Si2GeN4 [Imma, #74]
functional: GGA-PBEsol
mass density: 4.922 g/cm3
mean NN distance: 1.831 Å
cell parameter a: 5.598 Å
cell parameter along the b axis: 5.617 Å
c-axis length: 7.932 Å
average bond length from Ge to its 4 closest atoms: 1.963 Å

YAl5N6 [C2/m, #12]
functional: GGA-PBE
calculated band-gap energy: 1.99 eV

sinoite (Si2N2O)
functional: LDA
cell parameter a: 8.887 Å
cell parameter along the b axis: 5.495 Å
c-axis length: 4.845 Å
mass density: 2.813 g/cm3
mean NN distance: 1.662 Å
smallest interatomic separation: 1.625 Å
expt.: a = 8.872, b = 5.492, c = 4.849 Å (diffraction, on the paper's own axes), density 2.84 g/cm³ (sinoite)

ordered Mg0.5Zn0.5O [Pm, #6]
functional: r²SCAN
atomic volume: 11.8 Å³/atom

PtVSi (10-10) surface [P6_3/mmc, #194], 7.3 Å thick
functional: GGA-PBEsol
density of electronic states g(E) within roughly 0.2 eV on either side of the Fermi level: 0.916 states/eV per atom
largest local spin magnetic moment μ_spin: 0.000 Bohr magnetons

ordered Mg0.4Zn0.6O [Imm2, #44], substitutional N impurity at the O site (N_O) (next to 3 Mg and 1 Zn), N doping level: 20%
functional: r²SCAN
total spin moment m_s of the cell: 1 Bohr magnetons

PtNiGeSi [P21], (100) surface, 14.6 Å film
functional: PET-OMat-S (machine-learned potential)
E_surf: 0.69 J/m^2

ordered In0.4Ga0.2Al0.4As [R3m, #160]
functional: PET-OMAD-S+D3(BJ) (machine-learned potential)
atomic volume: 24.2 Å³/atom

GaAlO3 (11-20) surface [R3c, #161], 4.9 Å thick
functional: SevenNet-0+D3(BJ) (machine-learned potential)
E_surf: 1.77 J/m^2

MoSeTe [R3m, #160], sheet, 2 layers thick
functional: r²SCAN+D3(BJ)
remark: doubtful
ionization potential: 5.68 eV

ordered In0.75Ga0.25Se [Cm, #8]
functional: SevenNet-0+D3(BJ) (machine-learned potential)
G_Hill: 12.81 GPa
Young's modulus E in the Hill approximation: 33.92 GPa

CsKPdBr4 [Pmmm], neutral K vacancy, 28-atom cell, from the pure elements
functional: GGA-PBE
formation enthalpy: 4.13 eV

SnCSi6 [R3m, #160], neutral vacancy on the Sn sublattice (V_Sn), pure-element reservoirs, 32-atom supercell
functional: PET-MAD-S 1.6 (machine-learned potential)
formation enthalpy: 1.78 eV

MoP (10-10) surface [P6_3/mmc, #194], 5.5 Å thick
functional: GGA-PBEsol
E_surf: 1.80 J/m^2

W2Mo (0 1 0) surface [Cmmm, #65], 9.5 Å thick
functional: PW91
remark: doubtful
density of electronic states g(E) within roughly 0.2 eV on either side of the Fermi level: 0.998 states/eV per atom

fluorite-type BaCl2 (1 1 0) surface, 7.7 Å thick
functional: GGA-PBE
mean NN distance: 3.125 Å
separation of the film's two opposite outermost atomic planes: 5.247 Å
smallest interatomic separation: 3.066 Å

SbVSe4 (1 1 0) surface [Imma, #74], 5.2 Å thick
functional: GGA-PBE
remark: doubtful
density of electronic states g(E) within roughly 0.2 eV on either side of the Fermi level: 0.402 states/eV per atom

LaYO3 [P-3m1, #164], substitutional Cl impurity at the O site (Cl_O) (next to 4 Y), 1 out of 18
functional: LDA
cell parameter a: 3.817 Å
c-axis length: 11.70 Å
average of the 4 shortest interatomic distances from the doping site: 2.592 Å
atomic volume change ΔΩ/Ω_0: 3.839 %

Si4C (11-20) surface [R3m, #160], 5.2 Å thick
functional: r²SCAN
mean NN distance: 2.077 Å
separation of the film's two opposite outermost atomic planes: 4.602 Å
smallest interatomic separation: 1.630 Å

Li2Mo6P3Cl3 [Pm, #6], sheet, 2 layers thick
functional: LDA
remark: doubtful
WF: 4.51 eV

LaRu2Si2 [I4/mmm], Ge substituting for Si, 1 in 10
functional: GGA-PBEsol
energy of substitution: 0.51 eV

Li9PN2 [R-3m, #166]
functional: GGA-PBEsol
formation energy from the elements: -0.42 eV atom⁻¹

ordered In0.5Ga0.5S [R3m, #160], sheet, 3 layers thick
functional: LDA
energy of cleavage: 0.20 J/m^2

TiCo2Mn [Fm-3m], (110) surface, 4.0 Å film
functional: LDA
E_surf: 2.55 J/m^2